Computed values

Al2YSi2 [P-3m1, No. 164] was studied in SevenNet-0 (machine-learned potential) (remark: without LO-TO splitting), where its highest-frequency Γ mode without LO–TO splitting equals 341 cm⁻¹.
Within DFT-PBE, B2 RuTi is found to have a compression modulus of 218 GPa.
Within DFT (LDA), a sheet of PbO (+1% biaxial strain in its plane) is found to have an ionization energy of 4.9 eV.
In2PtLi [Fm-3m, No. 225] was studied in DFT-PBE (remark: without LO-TO splitting), where its highest-frequency Γ mode without LO–TO splitting equals 283 cm⁻¹.
ω-Ta was studied in DFT-PBE, where its minimum optical phonon frequency ω_min at the Γ point (imaginary modes negative) equals -97.29 cm⁻¹.
Sr2SbTaO6 [P4/mmm, No. 123] (at 8 GPa) was studied in PET-OMAD-S (machine-learned potential), where its atomic volume equals 13 Å^3/atom.
InYN2 [R3m] was studied in PET-MAD-S 1.6+D3(BJ) (machine-learned potential) (remark: without LO-TO splitting), where its highest-frequency Γ mode without LO–TO splitting equals 571 cm⁻¹.
In2ScYN4 [Cm, No. 8] (shear strain of +1.5% between the [001] and [010] directions) was studied in DFT-PBEsol, where its ΔE vs. the undeformed cell equals 0.935 meV per atom and its shear stress component equals 1.591 GPa.
Within DFT-PBEsol, hexagonal NiMg2 is found to have an atomic volume of 17 Å^3/atom. When it is measured, the volume is 17.25 Å³/atom (diffraction).
Within DFT-PBE, NiCo3Fe4 [I4/mmm, No. 139] (+1.2% (100) biaxial strain) is found to have a unit cell dimension c of 11.47 Å, a crystal density of 8.138 g/cm3, a ⟨d_NN⟩ of 2.456 Å, a shortest bond length from Co to its first coordination sphere of 2.450 Å, a largest Co–ligand distance in the first coordination shell of 2.502 Å and an ε_zz (z normal to the (100) plane) of -0.931 %.
Within SevenNet-0 (machine-learned potential), W2GeSi3 [C2/m, No. 12] (+1.5% [100] uniaxial strain, lateral dimensions fixed) is found to have a ΔE vs. the undeformed cell of 3.104 meV per atom and an applied uniaxial stress (σ > 0 for tension) of 4.606 GPa.
Within DFT (LDA), AlInO3 [R32, No. 155] is found to have a computed electronic band gap of 2.6 eV.